First-principles data

ZrCuHg$_{2}$ [F$\bar{4}$3m], ε$_{biax}$ = +3% in the (001) plane by PET-MAD-S 1.6 (machine-learned potential) => atomic volume 18.9 Å³ per atom [lab value: unstrained ZrCuHg2 (F-43m): volume = 21.07 Å³/atom (diffraction)]
MgZnO$_{2}$ [P3m1], ε$_{biax}$ = -1.5% in the (0001) plane by rigid-ion Morse (force field) => atomic volume 11.7 Å³ per atom
NbNCl [Pmn21] by rev-vdW-DF2 => atomic volume 18.8 Å³ per atom
Ba$_{2}$H$_{3}$NO$_{6}$ [P$\bar{6}$2m] by DFT-r2SCAN => atomic volume 13.2 Å³ per atom [lab value: volume = 13.09 Å³/atom (150 K, diffraction)]
AgCuSnSe$_{3}$ [Cm], [100] axis strained uniaxially by +0.75% by DFT-PBEsol => atomic volume 24.9 Å³ per atom
SnSi$_{3}$C$_{4}$ [P3m1] by DFT-PBEsol => atomic volume 11.7 Å³ per atom
In$_{2}$Ga$_{2}$P$_{3}$As [Pm] by DFT-PBE => atomic volume 24.2 Å³ per atom
monoclinic tungsten diphosphide, [100] axis strained uniaxially by -1.5% by PET-OMat-S (machine-learned potential) => atomic volume 14.8 Å³ per atom [lab value: unstrained WP2 (C2/m): volume = 14.60 Å³/atom (diffraction)]
nickel monogermanide [Pm$\bar{3}$m] by WC => atomic volume 12.6 Å³ per atom [lab value: NiGe (Pnma): volume = 13.40 Å³/atom (diffraction)]
InGaO$_{3}$ [R3c] by DFT-PBEsol => atomic volume 11.1 Å³ per atom [lab value: InGaO3 (P63/mmc): volume = 11.42 Å³/atom (diffraction)]
SnSi$_{5}$C$_{6}$ [P3m1] by DFT-PBE => atomic volume 11.6 Å³ per atom
Rb2KVF6 [Fm-3m] by DFT-PBE => atomic volume 17.9 Å³ per atom [lab value: volume = 17.36 Å³/atom (diffraction)]
Ga$_{6}$AlSb$_{7}$ [R3m] by PET-MAD-S 1.6 (machine-learned potential) => atomic volume 29.0 Å³ per atom
AlBNP [Cm] by DFT-r2SCAN => atomic volume 12.0 Å³ per atom
CdHg$_{2}$Te$_{3}$ [Imm2], ε$_{biax}$ = +2.4% in the (001) plane by Stillinger-Weber (force field) => atomic volume 34.4 Å³ per atom
Hf$_{2}$TiO$_{6}$ [Immm] by MACE-MPA-0 (machine-learned potential) => atomic volume 10.4 Å³ per atom
Ba3HfTi2O9 [P4/mmm] by MACE-MPA-0 (machine-learned potential) => atomic volume 13.7 Å³ per atom
VNb$_{2}$CN$_{2}$ [Immm] by DFT (LDA) (remark: doubtful) => atomic volume 10.0 Å³ per atom
Pt$_{2}$Cu$_{3}$ [R$\bar{3}$m], ε$_{biax}$ = +2% in the (11$\bar{2}$0) plane by DFT-PBE => atomic volume 14.0 Å³ per atom
ScAlO3 perovskite [Pnma], -1.5% biaxial strain in the (010) plane by DFT-PBEsol => atomic volume 9.1 Å³ per atom [lab value: unstrained ScAlO3 (Pnma): volume = 9.30 Å³/atom (293 K, diffraction)]
Sr$_{2}$PbZrO$_{6}$ [Fm$\bar{3}$m] by DFT-r2SCAN => atomic volume 14.7 Å³ per atom
BiSbSe$_{2}$Te [R3m] by PET-MAD-S 1.6+D3(BJ) (machine-learned potential) => atomic volume 29.7 Å³ per atom
Ge$_{3}$Si$_{3}$P$_{8}$ [P$\bar{6}$] by PET-OMat-S (machine-learned potential) => atomic volume 23.0 Å³ per atom
rock-salt titanium(IV) carbide [Fm$\bar{3}$m], at 2.5 GPa by PET-MAD-S 1.6 (machine-learned potential) => atomic volume 10.1 Å³ per atom [lab value: TiC (Fm-3m) at ambient pressure: volume = 10.13 Å³/atom (diffraction)]
cubic BaZrO3 [Pm-3m] by DFT-PBEsol => atomic volume 14.7 Å³ per atom [lab value: volume = 14.73 Å³/atom (diffraction)]
In$_{2}$PAs [P$\bar{4}$m2], [001] axis strained uniaxially by +1.5% by DFT-PBEsol => atomic volume 26.9 Å³ per atom
InGaNAs [R3m] by DFT (LDA) => atomic volume 18.4 Å³ per atom
magnesium metasilicate [Pmn2$_{1}$], at 2 GPa by DFT-r2SCAN => atomic volume 12.7 Å³ per atom [lab value: MgSiO3 (Pbca) at ambient pressure: volume = 10.42 Å³/atom (diffraction)]
SrCa$_{3}$Zn$_{2}$N$_{4}$ [Amm2], ε$_{biax}$ = +1.5% in the (001) plane by DFT-PBEsol => atomic volume 16.9 Å³ per atom
InB$_{7}$N$_{8}$ [Cmm2], at 4 GPa by GFN1-xTB (tight binding) => atomic volume 9.1 Å³ per atom
Cs$_{3}$FeCo$_{2}$F$_{9}$ [P6$_{3}$/mmc] by PBE+U => atomic volume 16.7 Å³ per atom
copper [Fm$\bar{3}$m] by DFT (LDA) => atomic volume 11.0 Å³ per atom [lab value: volume = 11.81 Å³/atom (diffraction)]